Calculated properties

GGA-PBEsol gives CN [Pnnm, #58] (-1% [010] uniaxial strain) a lowest zone-center optical phonon frequency (negative if imaginary) of 285.3 cm-1.
r2SCAN+SOC predicts that Na2TiCrSe4 [P2/m, #10] has a magnetic moment per atom of 0.5 Bohr magnetons per atom.
HSE06 hybrid DFT predicts that MgSn3 [I4/mmm, #139] has a volume per atom of 26 Å^3/atom.
r2SCAN meta-GGA gives Ir4Cu3 [R3, #146] (at 10 gigapascals) a volume per atom of 13 Å^3/atom.
WC predicts that BaZnAlSi2 [I-4m2] has a density of states N(E) averaged over approximately EF ± 0.2 eV of 0.410 states/eV per atom.
r2SCAN meta-GGA gives Rb2PdH6 [Fm-3m, #225] (-0.8% [110] uniaxial strain) an ε(0) of 5.
SevenNet-0 (machine-learned potential) gives SrCu4In [F-43m, #216] a volume per atom of 17 Å^3/atom.
r2SCAN meta-GGA gives Cd2AlAsN4 [Pmn2_1, #31] a highest Γ-point phonon frequency of the simulation cell of 835.8 cm-1.
HSE06+BSE predicts that Ca3Al2GaSi2TaO14 [C2, #5] has a binding energy of the lowest zero-momentum exciton of 1.453 eV, a photon energy of the first optically allowed exciton resonance of 4.867 eV and a 589 nm refractive index with excitonic contributions included of 1.863.
GGA-PBEsol gives In2GaAlN4 [R3m] a lowest zone-center optical phonon frequency (negative if imaginary) of 64.71 cm-1, a lattice thermal conductivity at 300 K, averaged over x, y and z of 63.36 W m-1 K-1, an in-plane (⊥ c) lattice thermal conductivity at 300 K of 72.79 W m-1 K-1 and a Tr(κL)/3 at 300 K with zero isotopic mass variance of 65.17 W m-1 K-1.
HSE06 hybrid DFT gives Cs4Mg2Pb2As3P [Fmm2, #42] a computed bandgap energy of 0.0 eV.
HISS+SOC gives BaZnCuSi [R3m, #160] a density of states N(E) averaged over approximately EF ± 0.2 eV of 0.535 states/eV per atom and an average electron speed at the Fermi level of 4.748 10⁵ m/s.
r2SCANh gives NaAlS2 [P-4m2] a volume per atom of 23 Å^3/atom.
HSE06 hybrid DFT predicts that Zn2Sn2S3Se [R3m, #160] has a computed minimum direct band gap of 1.003 eV.
GGA-PBEsol gives HfAg2 [P4/nmm] (at 2.5 GPa) a lowest zone-center optical phonon frequency (negative if imaginary) of 69.84 cm-1.
GGA-PBEsol predicts that VZn5 [Cmmm] (remark: without LO-TO splitting) has a highest phonon wavenumber at q = 0 (without LO–TO splitting) of 266 cm-1.
r2SCAN-L predicts that SrCaPt2Ge2Si4 [Amm2, #38] has a density of states N(E) averaged over approximately EF ± 0.4 eV of 0.313 states/eV per atom.
vdW-DF-cx gives Co3PtN [Pm-3m, #221] (-2% (001) biaxial strain) a density of states N(E) averaged over approximately EF ± 0.2 eV of 1.115 states/eV per atom, a near-EF spin polarization of -58.60 % and a maximum atom-resolved spin moment of 1.517 μ_B.
GGA-PBEsol predicts that Cs2CdSnBr6 [Fm-3m, #225] has a volume per atom of 36 Å^3/atom.
PBEsol+SOC gives Li2SrSnTe2Se2 [Fmm2, #42] a computed bandgap energy of 0.9 eV.
PET-OMAD-S (machine-learned potential) gives BaY2O4 [Fd-3m, #227] a lowest zone-center optical phonon frequency (negative if imaginary) of -67.49 cm-1.
HSE06 hybrid DFT predicts that In4NAs2Sb [I-4, #82] has a volume per atom of 26 Å^3/atom.
optB88-vdW+SOC gives Mg2Mn2SeTe3 [P-4m2, #115] (remark: not the ground state; doubtful: the gap is so narrow that the bands may be inverted) a hole conductivity effective mass (directional harmonic mean) of 0.345 m_e.
r2SCAN+rVV10 predicts that Cu2CrS4 [P-42m, #111] has a volume per atom of 20 Å^3/atom.
PBEsol+D3(BJ) predicts that MgSnP2 [I-42d] (remark: doubtful: it includes the strain energy of another functional's geometry) has a ΔEf of -0.3 eV per atom.
HSE06 hybrid DFT gives Ca2MgS3 [Cc] a computed minimum direct band gap of 4.577 eV.
In experiments on unstrained TeO2 (P43212), the highest zone-centre phonon is 786 cm⁻¹ (single crystal, 85 K, Raman scattering). r2SCAN meta-GGA predicts that α-TeO2 [P41212] (-2% biaxial strain in the (110) plane) (remark: without LO-TO splitting) has a highest phonon wavenumber at q = 0 (without LO–TO splitting) of 778 cm-1.
GGA-PBEsol predicts that Zr2Ta5NbO12 [P1, #1] has a ΔEf of -2.7 eV per atom.
N12 predicts that Tl3OI [Pm-3m] has a volume per atom of 30 Å^3/atom.
BLYP predicts that CaAgPtGe2 [I-4m2] has a density of states N(E) averaged over approximately EF ± 0.2 eV of 0.465 states/eV per atom.
r2SCAN meta-GGA gives CsK3H4O4 [P1, #1] an ε(0) of 10.
GGA-PBEsol predicts that Mg2Cd3Se5 [I-4m2, #119] (+1% (001) biaxial strain) has a volume per atom of 27 Å^3/atom.